First-principles data

HSE06+D3 predicts that C<sub>18</sub>H<sub>12</sub>F<sub>4</sub> (P-1, #2) ([010] axis strained uniaxially by -1%) has a computed lowest direct bandgap of 2.380 eV, a strain energy of -0.124 meV atom⁻¹ and an axial stress under uniaxial loading (tensile positive) of 0.075 GPa.
MGGAC gives C<sub>6</sub>H<sub>5</sub>N<sub>3</sub>OS (P2<sub>1</sub>, #4) (external pressure of 6 GPa) a computed lowest direct bandgap of 2.834 eV.
mBEEF predicts that BiSeI (P2<sub>1</sub>/m, #11) (biaxially strained by -0.5% in the (100) plane) has a computed lowest direct bandgap of 1.847 eV. When BiSeI (Pnma) is measured, the smallest direct gap is 1.39 eV (film, room-temperature photoluminescence peak).
r2SCAN predicts that Ga<sub>3</sub>Al<sub>2</sub>P<sub>4</sub>Sb (Imm2, #44) (biaxially strained by +4.5% in the (001) plane) has a computed lowest direct bandgap of 0.912 eV.
PBEsol gives Cu<sub>2</sub>InGaS<sub>4</sub> (I-42m, #121) (external pressure of 1.5 GPa) a computed lowest direct bandgap of 0.325 eV.
evGW0@r2SCAN predicts that In<sub>8</sub>P<sub>7</sub>Sb (P-4m2, #115) (at the lattice parameters of In<sub>8</sub>As<sub>7</sub>Sb) has a computed lowest direct bandgap of 0.400 eV.
r2SCAN gives cubic In<sub>2</sub>Ge<sub>2</sub>O<sub>7</sub> ([110] axis strained uniaxially by +1.2%) a computed lowest direct bandgap of 2.029 eV. Experimentally, unstrained In2Ge2O7 (C2/m) has a band gap of 4.43 eV.
HSE06 predicts that BaLi<sub>2</sub>O<sub>2</sub> (I4<sub>1</sub>/amd, #141) has a computed lowest direct bandgap of 4.224 eV.
LDA gives Zn<sub>8</sub>Te<sub>3</sub>Se<sub>5</sub> (Cm, #8) a computed lowest direct bandgap of 0.757 eV.
PBE0 predicts that GeTeF<sub>6</sub> (R-3, #148) (external pressure of 15 GPa) has a computed lowest direct bandgap of 3.935 eV.
DD-r2SCANH gives LiAs<sub>3</sub>O<sub>8</sub> (C2/m, #12) (biaxially strained by -3% in the (001) plane) a computed lowest direct bandgap of 4.981 eV.
HSE06 gives CrVO4-type GaPO<sub>4</sub> a computed lowest direct bandgap of 5.567 eV. As measured, GaPO4 (P3121) has a band gap of 7.1 eV.
LDA gives alpha-quartz GeO<sub>2</sub> a computed lowest direct bandgap of 3.567 eV. Experimentally, it has a band gap of 6.6 eV (hexagonal, quartz type).
BEEF-vdW gives SnTe (Pnma) (+0.5% uniaxial strain along [010]) a computed lowest direct bandgap of 0.709 eV. As measured, unstrained SnTe (NaCl type, Fm-3m) has a band gap of 0.18 eV (300 K).
HISS gives C<sub>4</sub>H<sub>10</sub>Cl<sub>2</sub>N<sub>10</sub>Zn (C2/c, #15) (external pressure of 12 GPa) a computed lowest direct bandgap of 6.302 eV.
mBJ gives ZnSiO<sub>3</sub> (Ibam, #72) ([001] axis strained uniaxially by +1%) a computed lowest direct bandgap of 6.087 eV.
HSE06 gives CsCdBiBr<sub>6</sub> (P312, #149) a computed lowest direct bandgap of 4.468 eV, a Hill-averaged shear modulus G<sub>H</sub> of 4.13 GPa, a Hill Young's modulus E<sub>H</sub> of 11.02 GPa, a c<sub>11</sub> of 22.14 GPa, a c<sub>12</sub> of 11.76 GPa and a c<sub>13</sub> of 7.82 GPa.
HSE06+D3 predicts that thiourea (CH<sub>4</sub>N<sub>2</sub>S) phase VI (external pressure of 1.5 GPa) has a computed lowest direct bandgap of 4.499 eV and an orientationally averaged effective hole mass (harmonic average) of 1.807 m_e.
HSE06+D3(BJ) predicts that C<sub>2</sub>HCl<sub>5</sub> (Pnma, #62) ([001] axis strained uniaxially by +1.6%) has a computed lowest direct bandgap of 6.082 eV.
M08-SO predicts that Rb<sub>2</sub>AuRhF<sub>6</sub> (Fm-3m, #225) (at the lattice parameters of Rb<sub>2</sub>AgRhF<sub>6</sub>) has a computed lowest direct bandgap of 6.242 eV.
HSE06 gives Ag<sub>2</sub>Li<sub>2</sub>TiS<sub>4</sub> (I-42m, #121) ([001] axis strained uniaxially by +2%) a computed lowest direct bandgap of 3.240 eV and a median photon energy of the optical transitions of 5.953 eV.
optB88-vdW predicts that SrSc<sub>2</sub>S<sub>3</sub>O (Cmc2<sub>1</sub>, #36) (+2.25% biaxial strain in (001), no Poisson relaxation) has a computed lowest direct bandgap of 1.434 eV.
HSE06 predicts that a two-dimensional (2D) nanosheet of CdBr<sub>2</sub> (uniaxial strain of +2% in the sheet plane, transverse to the shortest primitive vector, no Poisson relaxation) has a computed lowest direct bandgap of 4.236 eV.
GLLB-SC predicts that Ag<sub>4</sub>Cd<sub>2</sub>SiGeS<sub>8</sub> (Pm, #6) (biaxially strained by +1% in the (001) plane) has a computed lowest direct bandgap of 2.065 eV.